La11In8Ga12HfO48 (F222) was studied in r²SCANh, where its volume equals 13.4 Å³ per atom.
Within r²SCAN+rVV10, Cs2SnAs2Se9 (P2_1) is found to have a net magnetic moment of 0.00 μB per atom.
Within HSE06, Na3WN3 (Cc) is found to have a volume of 15.3 Å³ per atom. Experiment gives it a volume of 15.37 Å³/atom (293 K, diffraction).
Within GW (G₀W₀@r²SCAN), akimotoite (magnesium metasilicate) (R-3) is found to have a calculated band gap of 9.70 eV. Measurements on MgSiO3 (enstatite, Pbca) find a band gap of 8.8 eV (300 K, normal-incidence specular reflectance).
Within r2SCAN, NiPd5 (P4/mmm) is found to have a density of 11.44 g/cm³, an energy above competing phases of 2 meV/atom, a cohesive energy of 4.21 eV/atom and a states at Fermi level of 1.12 per eV per atom.
HfMo2O8 (P213) was studied in r2SCAN, where its density equals 4.31 g/cm³, its energy above competing phases equals -5 meV/atom and its cohesive energy equals 6.22 eV/atom.
Within r2SCAN, CuPdSe2 (C2/m) is found to have a formation energy of -0.20 eV per atom.
Within r²SCAN+rVV10, LaScSi3 (Cmcm) is found to have a net magnetic moment of 0.00 μB per atom.
The (100) surface of LaPdO3 (Pnma) was studied in r2SCAN, where its surface energy equals 0.87 J/m².
Within HSE06, MgZnSe2 (R3m) is found to have a calculated band gap of 2.68 eV.
Within r2SCAN, V2O5 (vanadium(V) oxide) (Pnma) is found to have a bulk modulus of 38 GPa. In the lab, V2O5 (Pmmn) shows a bulk modulus of 50 GPa.
The (100) surface of Co3Sn7 (Im-3m) was studied in r2SCAN (remark: on (100), nearest to Co and Sn), where its energy of H2's fragments side by side in r2SCAN equals 0.10 eV.
Mg8Hg3GeS12 (P1) was studied in r²SCANh, where its calculated band gap equals 1.82 eV.
Mg2Ti3O8 (P6_3mc) was studied in r²SCAN+rVV10, where its density equals 3.80 g/cm³, its energy above competing phases equals 52 meV/atom and its cohesive energy equals 6.42 eV/atom.
Bi3SbO7(110) surface (P-1) was studied in the study of adsorption in HSE06 (starting from r²SCAN's structures), where its adsorption energy of CO by HSE06 equals -0.09 eV.
Cu24Sn3RuW4S32 (I-42m) was studied in r2SCAN, where its calculated band gap equals 0.00 eV.
Within the RPA on formation and cohesion (on r²SCAN's orbitals), MnP-type palladium monosilicide is found to have a formation energy by the RPA of -0.49 eV per atom and a cohesive energy by the RPA of 4.51 eV per atom. As measured, it has a formation enthalpy of -57.8 kJ/mol.
Ag16BiMg8Ga7F56 (C2/m) was studied in HSE06, where its calculated band gap equals 3.91 eV.
Within HSE06, Li3TaO4 (lithium orthotantalate) (P2/c) is found to have a calculated band gap of 6.20 eV. In experiments on Li3TaO4 (alloy, Fm-3m), the band gap is 4.65 eV.
Y17GaIr6O36(001) surface (P1) was studied in r2SCAN (remark: may be polar), where its surface energy equals 1.31 J/m².
Within HSE06, α-lithium gallate (R-3m) is found to have a calculated band gap of 5.92 eV. Measurements on LiGaO2 (orthorhombic, Pna21) find a band gap of 5.6 eV.
Within r2SCAN, a P_i center in Ta3W (Immm) is found to have a volume that one added P atom takes up of 17.8 Å³ and a change of the cell's net moment with one P atom added of 0.00 μB.
Within r²SCANh, Ba16Te7SO40 (P-1) is found to have a net magnetic moment of 0.00 μB per atom.
Y2Ge2O7 (P41212) was studied in HSE06, where its calculated band gap equals 5.83 eV.